First-principles data

[rev-vdW-DF2] MoSeTe (P3m1), 2D slab, 2 layers: calculated band gap = 0.65 eV
[DFT-r2SCAN] NbSn2S4Se2 (Cm): calculated band gap = 0.00 eV
[revPBE] Ti2HfCN2 (I4/mmm), (110) surface plane, 8.9 Å film: calculated band gap = 0.00 eV
[DFT-PBEsol] NiAs-type aluminium arsenide (P63/mmc): calculated band gap = 0.00 eV; vs lab value: AlAs (cubic, F-43m): band gap 2.16 eV (indirect)
[HSE06@PBE] Hf2ZrS6, 2D slab: calculated band gap = 2.12 eV
[DFT-PBEsol] rock-salt germanium carbide (Fm-3m), (001) surface plane, 10.8 Å film: calculated band gap = 0.00 eV
[DFT-PBEsol] Zr4CAs4 (I4/mmm), (100) surface, 4.6 Å film: calculated band gap = 0.57 eV
[WC] GeSiO4 (P21/c): calculated band gap = 2.81 eV
[r2SCANh] Mg4Sn2SiGeN8 (P1): calculated band gap = 3.35 eV
[HSE06@PBE] zinc-blende SnC (F-43m), (110) surface, 5.4 Å film, hydrogen-capped: calculated band gap = 3.06 eV
[PW91] VSnO4 (Cmmm), (100) surface plane, 9.7 Å film: calculated band gap = 0.00 eV
[DFT-PBE] Ca3Ag3As2P (P-62c): calculated band gap = 0.00 eV
[PBE0@PBE] Bi2Sb4Se6Te3 (C2/m): calculated band gap = 1.27 eV
[DFT-PBE] In2GaAlAs2P2 (Pmm2): calculated band gap = 0.48 eV
[PBE0] PdPt3S4 (Fmmm): calculated band gap = 1.80 eV
[DFT-PBE] Ag (Fm-3m), (001) surface, 8.2 Å film: calculated band gap = 0.00 eV; vs lab value: bulk Ag (Fm-3m): band gap 0 eV (a metal, no gap)